Computed values

| compound | space group | case | theory | remark | result | lab value |
|---|---|---|---|---|---|---|
| 2H-CuAlO2 | - | +1% equibiaxial strain in (10-10) | GGA-PBEsol | - | cell volume per atom 10.2 Å3/atom | unstrained CuAlO2 (P63/mmc): volume = 9.99 Å³/atom (diffraction) |
| TaCo2Al5 | I4/mmm | pressurized to 6 GPa | LDA | - | reflectivity at 589 nm 55.67 %; 589 nm refractive index 3.677; 589 nm extinction coefficient 3.362; 193 nm refractive index 1.703; 193 nm extinction coefficient 2.586 | - |
| Na2LaInSe4 | P2/m | in the Na2LaBiSe4 lattice | GGA-PBEsol | - | mean NN distance 2.920 angstrom; mean distance between the indium site and the 6 closest atoms 2.851 angstrom | - |
| HfSn2SSe5 | P3m1 | -0.75% uniaxial strain along [1-100] | HSE06+D3 | - | calculated bandgap energy 1.30 eV | - |
| Mg4SnSiO8 | P3m1 | - | BLYP+D3 | - | direction-averaged hole mass mh (harmonic mean) 2.906 m0 | - |
| FeSn4 | P4/mcc | +1% equibiaxial strain in (001) | PBEsol+DMFT | - | calculated bandgap energy 0.00 eV | - |
| VNb5Sn2 | P-4m2 | +1.6% equibiaxial strain in (100) | rSCAN | doubtful: the cells may differ in a second way, such as a distortion that only some of them made, so their differences needn't come from the stated change | density of electronic states g(E) within roughly 0.2 eV on either side of the Fermi level 1.201 states/eV per atom | - |
| Zr3Te2Se | R32 | - | GGA-PBEsol | - | calculated bandgap energy 0.00 eV | - |
| InAlSb2 | P3m1 | - | evGW0@r2SCAN | - | calculated minimum direct energy gap 1.286 eV | - |
| Sr3Cu2Zn2As4 | P-3m1 | +1.2% equibiaxial strain in (0001) | SevenNet-l3i5 (machine-learned potential) | - | E(ε) − E(0) 2.441 meV per atom; average in-plane normal stress (+ tensile, − compressive) 1.393 GPa | - |
| U2PdC2 | I4/mmm | - | GGA-PBEsol | - | elastic constant C13 128.3 GPa; elastic constant C33 276.6 GPa; elastic constant C44 44.87 GPa; maximum site-projected spin moment 0.922 Bohr magnetons; Poisson's ratio (Hill) 0.380; aggregate compressional wave velocity VP 4.132 km/s | - |
| Ti3TaCo4 | P4/mmm | - | SevenNet-l3i5 (machine-learned potential) | - | Hill shear modulus 21.22 GPa; Young's modulus (Voigt–Reuss–Hill average) 61.18 GPa; elastic constant C11 196.3 GPa; elastic constant C12 166.8 GPa; elastic constant C13 161.2 GPa; elastic constant C33 198.3 GPa | - |